HfNi2Sb2Sr (#160); DFT (PBE); volume: 22.5 Å³ per atom
CN5V7W (#38), +3.6% shear deformation between [100] and [010]; r2SCAN meta-GGA; mean distance to the nearest neighbour: 1.990 Å; shortest distance from C to its first shell of neighbours: 1.877 Å; longest distance from C to its first shell of neighbours: 2.086 Å
Sr2TiNbO6 (P4/mmm); SevenNet-l3i5 (machine-learned potential); volume: 13.0 Å³ per atom
NbO5Ta (#6), +1.6% (001) biaxial strain; r2SCAN meta-GGA (remark: doubtful); hole mass (harmonic mean over directions): 2.182 m_e
Ag3Mg (#65); AM05; density of states within about 0.2 eV of the Fermi level: 0.283 states/eV per atom; mean Fermi velocity: 11.09 10⁵ m/s
L12 Ag3In; PBE+SOC; density of states within about 0.2 eV of the Fermi level: 0.307 states/eV per atom; mean Fermi velocity: 12.17 10⁵ m/s
HfO4Ti (#65); DFT (PBEsol); calculated smallest direct gap: 2.213 eV
InN4Sc3 (#166); LAK; calculated band gap: 1.27 eV
CdLi2O4Si (#20), uniaxial [001] strain of +1%; MACE-MPA-0 (machine-learned potential); volume: 12.3 Å³ per atom [observed: unstrained CdLi2O4Si (Pnma): volume 11.11 Å³/atom (diffraction)]
CoNi3Si8 (#47), uniaxial [001] strain of +3.6%; DFT (PBEsol); volume: 13.0 Å³ per atom
Ca2MnO6Ti (#123); PET-OMat-S (machine-learned potential) (remark: not the ground state); volume: 11.4 Å³ per atom
AsClTi (#156), (0001) in-plane biaxial strain of +1%, no out-of-plane cell relaxation; GW (G0W0 from PBEsol); calculated band gap: 0.88 eV
nickel monoboride (NiB) (#194), +1% (0001) biaxial strain; PET-OMat-S (machine-learned potential); volume: 8.6 Å³ per atom [observed: unstrained NiB (Cmcm): volume 8.02 Å³/atom (diffraction)]
CsLiO6Ta2 (#225); HSE06@PBE; calculated band gap: 3.90 eV
InGa3N4 (R3m); DFT (PBE); density: 6.154 g/cm³; mean distance to the nearest neighbour: 1.982 Å; lattice constant a: 3.302 Å; lattice constant c: 32.57 Å; mean distance from the N site to its 4 nearest neighbours: 2.029 Å
YGa2 (P6/mmm); PW91; elastic Debye temperature: 350.9 K
As2Ga3Sb (#156), -1% (0001) biaxial strain; DFT (PBE); strain normal to the (0001) plane: 0.443 %
In2SeTe (#123), pressure: 6 GPa; r2SCAN meta-GGA; change in volume: -9.668 %
Sr2HfTiO6 (I4/m); revPBE (remark: doubtful); mean electron mass: 0.81 electron masses
Al3N7Sc3Y (#160); DFT (PBEsol); volume: 10.4 Å³ per atom
FeCoMnNi (Pmmm); DFT (PBE); net moment: 1.05 μB per atom [observed: FeCoMnNi (fcc, Fm-3m): saturation moment per atom 0.19 μB (as-cast, not at 0 K)]
MoSe6TaV2 (#146); DFT (PBEsol) (remark: doubtful); density of states within about 0.2 eV of the Fermi level: 0.545 states/eV per atom; spin polarisation near the Fermi level: 16.17 %; largest spin moment on one atom: 1.801 μB
MoIr (R-3m), +4.5% biaxial strain in the (0001) plane, other dimensions held; r2SCAN meta-GGA; density of states within about 0.2 eV of the Fermi level: 0.841 states/eV per atom; mean Fermi velocity: 6.004 10⁵ m/s; energy relative to the unstrained cell: 127.5 meV/atom; mean in-plane stress, positive in tension: 27.32 GPa
gallium phosphide (GaP) (#166); PBE+D3; longitudinal speed of sound in a polycrystal: 6.009 km/s; transverse speed of sound in a polycrystal: 3.550 km/s; elastic Debye temperature: 424.2 K [observed: GaP (F-43m): longitudinal speed of sound 6.32 km/s (298 K), transverse speed of sound 3.75 km/s; GaP (zincblende, F-43m): Debye temperature 450 K]